formula, space group, case, functional, remark, result, observed
GeSiS₄, P2₁/c, -, HSE06 hybrid DFT, -, calculated bandgap 3.7 eV, -
Cs2SiS3, C2/m, (11-1) surface, r2SCAN meta-GGA, -, ionization energy 4.2 eV, -
stibioclaudetite (SbAsO₃), P2₁/c, -, r²SCAN+D4, -, formation enthalpy -1.4 eV atom⁻¹, -
Sr₁₆Rh₈Ta₇NbO₄₈, I4/m, (110) facet, r2SCAN meta-GGA, -, surface energy per unit area 1.4 J m⁻², -
GeVF₅, C2/c, -, r2SCAN meta-GGA, the magnetic order is undecided, largest site-resolved magnetic moment 1.51 μ_B; saturation magnetic polarisation Js 0.24 T; min(E_non-FM) − EFM 0.0 meV per magnetic atom, -
beta-tellurium trioxide, -, -, HSE06 hybrid DFT, -, magnetic moment per atom 0.0 Bohr magnetons per atom, -
bismuth platinum telluride BiPtTe, P2₁3, (210) facet, r2SCAN meta-GGA, -, work function 4.4 eV, -
PbCd2O4, Pbam, -, r2SCAN meta-GGA, -, atomic volume 13 A^3/atom, -
Nd3GaO6, Cmc21, -, HSE06 hybrid DFT, 4f levels left out, calculated direct band gap 5.45 eV, -
Pb15CrTe16, Im-3m, -, HSEsol, -, largest site-resolved magnetic moment 3.97 μ_B; saturation magnetic polarisation Js 0.04 T, -
Ag2CdSiS4, Pmn21, -, HSE06 hybrid DFT, -, calculated bandgap 2.2 eV, "band gap 2.56 eV (powder, diffuse reflectance)"
BaPd2O4, I41/a, (211) surface, r2SCAN meta-GGA, -, hydrogen adsorption energy calculated with the r²SCAN functional -2.236 eV, -